Simulation summary

At the MACE-MPA-0 (machine-learned potential) level, Ru2Co3Si10 (space group R-3m) (pressurized to 7.5 GPa) shows a V/N of 13.3 Å³/atom.
According to DFT (LDA), AlBNP (space group C2/m) (at 5 GPa) has a V/N of 11.9 Å³/atom.
At the DFT (r2SCAN) level, HfRuRhIn (space group P4/nmm) shows a V/N of 16.5 Å³/atom.
According to PET-OMAD-S (machine-learned potential), HgZn3S4 (space group Amm2) (Imm2-ordered) has a V/N of 20.6 Å³/atom.
At the DFT (r2SCAN) level, PdNb2O6 (space group C2/m) shows a V/N of 12.6 Å³/atom.
At the DFT (PBEsol) level, HfTi3Co2Au2 (space group Cm) shows a V/N of 15.4 Å³/atom.
At the DFT (r2SCAN) level, MnAl (space group Pm-3m) (+1% biaxial strain in the (110) plane) shows a V/N of 14.1 Å³/atom.
At the hybrid DFT (HSE06) level, Ti4Pd3Au (space group Pm) (remark: doubtful) shows a V/N of 15.9 Å³/atom.
At the PET-MAD-S 1.6 (machine-learned potential) level, Cd6Se5Te (space group P-3m1) shows a V/N of 23.8 Å³/atom.
At the SOGGA level, Ga4Al3As7 (space group R3) (pressurized to 6 GPa) shows a V/N of 21.0 Å³/atom.
At the CHGNet 0.3.0 (machine-learned potential) level, SrZnF4 (space group I41/a) shows a V/N of 15.0 Å³/atom. Experimentally, SrZnF4 (I41/a) has a volume of 14.42 Å³/atom (diffraction).
At the PET-OMat-S (machine-learned potential) level, PdTe (space group Fm-3m) ((001) in-plane biaxial strain of +0.5%) shows a V/N of 22.0 Å³/atom. In experiments on unstrained PdTe (P63/mmc), the volume is 21.17 Å³/atom (diffraction).
According to DFT (r2SCAN), SrYAuSe3 (space group Cmcm) has a V/N of 25.5 Å³/atom.
According to rev-vdW-DF2, GeIn4STe6 (space group P-3m1) has a V/N of 29.3 Å³/atom.
At the DFT (r2SCAN) level, CoNiSi (space group Pnma) shows a V/N of 10.5 Å³/atom.
At the DFT (LDA) level, InB3AsSb3 (space group Amm2) shows a V/N of 19.8 Å³/atom.
According to AM05, CaRuC (space group P4/nmm) (pressurized to 1.5 GPa) has a V/N of 18.0 Å³/atom.
According to rMS-RPBEl, Au2AgSb (space group P4/mmm) has a V/N of 21.5 Å³/atom.
At the r2SCAN+rVV10 level, Pb5Se6 (space group R-3m) shows a V/N of 28.4 Å³/atom.
According to DFT (PBEsol), IrSi (space group Pmmn) has a V/N of 13.5 Å³/atom. In experiments on IrSi (Pnma), the volume is 13.99 Å³/atom (diffraction).
At the r2SCAN+rVV10 level, WSTe (space group Aem2) shows a V/N of 21.9 Å³/atom.
According to SevenNet-l3i5 (machine-learned potential), γ′-Co4N (+2% strain applied along the [001] axis) has a V/N of 10.4 Å³/atom.
According to hybrid DFT (HSE06), Na3SeO4F (space group I4/mcm) has a V/N of 13.2 Å³/atom.
At the DFT (PBEsol) level, InYS2 (space group Cmme) shows a V/N of 21.4 Å³/atom.